Calculated properties

| Crystal | Symmetry | Case | Functional | Remark | Result | measured |
|---|---|---|---|---|---|---|
| monoclinic Al6P4SbAs | Cm | - | GFN1-xTB (tight binding) | - | polycrystalline shear modulus in the Voigt-Reuss-Hill approximation 32.92 GPa; E_VRH 85.32 GPa; Voigt-Reuss-Hill Poisson ratio ν_VRH 0.296; hardness (Vickers, empirical estimate) 4.971 GPa; longitudinal wave velocity of the polycrystalline aggregate 6.091 km s⁻¹; transverse elastic wave velocity in the polycrystal 3.279 km s⁻¹ | - |
| trigonal manganese oxide (Mn6O) | P-31m | uniaxial [0001] strain of +1.5% | DFT (PBEsol) | - | lattice constant a 4.472 Å; cell length c 3.982 Å; ρ_calc 8.322 g/cm³; average nearest-neighbor distance 1.919 Å; shortest O nearest-neighbour distance 1.919 Å; longest O bond length in the first coordination shell 1.919 Å | - |
| cubic perovskite RbMnF3 | Pm-3m | uniaxial [110] strain of +2% | DFT (r2SCAN) | - | magnetic moment 0.0 μB per atom | - |
| hexagonal niobium tungsten molybdenum sulfide (NbWMo2S8) | P-6m2 | - | GFN1-xTB (tight binding) | doubtful: it relaxed to a cell whose proportions differ from the given one's by over 8%; without LO-TO splitting | highest Γ-point phonon frequency 441 cm⁻¹ | - |
| YSc3InN5 | Cm | +3.6% uniaxial strain along [010], other dimensions held | DFT (r2SCAN) | - | theoretical smallest direct gap 1.649 eV | - |
| Fe2SbBr | R-3m | - | WC | - | magnetic moment 1.2 μB per atom | - |
| wurtzite CdS | P63mc | shear strain of +6.75% between the [11-20] and [0001] directions | HSE06@PBE | - | theoretical smallest direct gap 1.865 eV | unstrained CdS (greenockite, P63mc): band gap 2.4 eV |
| cubic BaTiO3 | Pm-3m | +2% biaxial strain in the (001) plane | PET-OMAD-S (machine-learned potential) | - | cell volume per atom 13 A^3/atom | unstrained BaTiO3 (Pm-3m): volume 13.61 Å³/atom (diffraction) |
| orthorhombic barium manganese aluminum oxide (Ba2MnAlO5) | Imma | - | PBE+U | - | formation energy per atom -2.9 eV atom⁻¹ | - |
| tetragonal lithium gadolinium oxide (LiGdO2) | I41/amd | - | DFT (PBEsol) | - | cell volume per atom 13 A^3/atom | - |
| Li4OI2 | - | sheet, +1.5% biaxial strain in its plane | PET-OMAD-S (machine-learned potential) | - | strain energy per atom 1.889 meV atom⁻¹; average in-plane stress σ2D (+ tensile, − compressive) 0.856 N/m | - |
| monoclinic scandium gallium aluminum oxide (Sc2GaAlO6) | Cm | - | DFT (PBEsol) | - | cell volume per atom 11 A^3/atom | - |
| zinc-blende AlP | F-43m | +1.2% equibiaxial strain in (110) | DFT (PBE) | without LO-TO splitting | highest Γ-point phonon frequency 421 cm⁻¹ | unstrained AlP (zincblende, F-43m): zone-centre TO phonon 54.5 meV |
| Cs2AgInI6 double perovskite | - | - | DFT (PBEsol) | - | cell volume per atom 40 A^3/atom | - |
| orthorhombic titanium tin sulfide (TiSnS4) | Imma | under an applied pressure of 4 GPa | DFT (PBEsol) | - | lattice constant a 6.705 Å; length of lattice vector b 7.105 Å; cell length c 9.845 Å; ρ_calc 4.176 g/cm³; average nearest-neighbor distance 2.434 Å; shortest Sn nearest-neighbour distance 2.514 Å | - |
| rhombohedral gallium aluminum antimonide (GaAl3Sb4) | R3m | -0.75% equibiaxial strain in (0001) | DFT (PBE) | - | strain along the (0001) plane normal 0.373 % | - |